Fe₃GaAl₂ (P4/mmm), -3.6% biaxial strain in the (001) plane, other dimensions held
functional: r²SCAN
remark: doubtful: it relaxed to a cell whose proportions differ from the given one's by over 8%
lowest zone-center optical phonon frequency (negative if imaginary): -123.8 cm⁻¹

In₂C (P6₃/mmc)
functional: HSE
lowest zone-center optical phonon frequency (negative if imaginary): 39.39 cm⁻¹

Ca₄Fe (Pm3̄m)
functional: GGA-PBEsol
elastic tensor component C44: 11.19 GPa
max. atomic spin moment m_s: 2.224 μB
ν_VRH: 0.241
v_L (polycrystal): 4.398 km/s
v_t (polycrystal): 2.569 km/s
Debye temperature Θ_D from the average sound velocity: 262.0 K

RbAu3Si (R3m)
functional: PBE0
mean atomic volume: 24 Å3/atom

K₂NaCuF₆ (Fm3̄m)
functional: HISS
max. atomic spin moment m_s: 1.363 μB

PdPtIn₂ (Immm)
functional: optPBE-vdW
mean atomic volume: 18 Å3/atom

Hg₄CdSe₂Te₃ (Imm2), -0.5% biaxial strain in the (010) plane
functional: HSE
E_strain: 0.401 meV atom⁻¹
mean in-plane stress (negative in compression): -0.384 GPa

Au₇Ge (Fm3̄m)
functional: GGA-PBEsol
formation energy from the elements: 0.0 eV/atom

NiAs-type SnCu (P6₃/mmc)
functional: BEEF-vdW
mean atomic volume: 20 Å3/atom
lab value: volume 19.33 Å³/atom (diffraction)

ScZn₂Al₃ (P6/mmm)
functional: GGA-PBEsol
elastic tensor component C33: 172.2 GPa
elastic tensor component C44: 26.10 GPa
ν_VRH: 0.342
v_L (polycrystal): 5.410 km/s
v_t (polycrystal): 2.654 km/s
Debye temperature Θ_D from the average sound velocity: 345.3 K

tetragonal diplatinum silicide
functional: LAK
mean atomic volume: 16 Å3/atom
lab value: volume 15.49 Å³/atom (diffraction)

BaCaLa2Cu (P4/mmm)
functional: mBEEF
mean atomic volume: 40 Å3/atom

NiCu₅Sn₂ (Amm2), on the lattice of AgCu5Sn2
functional: optB86b-vdW
remark: doubtful
density of states N(E) averaged over approximately E_F ± 0.2 eV: 0.407 states/eV per atom

BaSbAsO6 (P312)
functional: OFR2
mean atomic volume: 15 Å3/atom

Ti₅Ag₃ (P4̄m2)
functional: WC
density of states N(E) averaged over approximately E_F ± 0.2 eV: 1.296 states/eV per atom
spin polarization near E_F: 19.58 %
max. atomic spin moment m_s: 0.529 μB

GaAlN₂ (P3m1)
functional: PET-MAD-S 1.6+D3(BJ) (machine-learned potential)
relative energy vs. the R3m polymorph: -5.36 meV atom⁻¹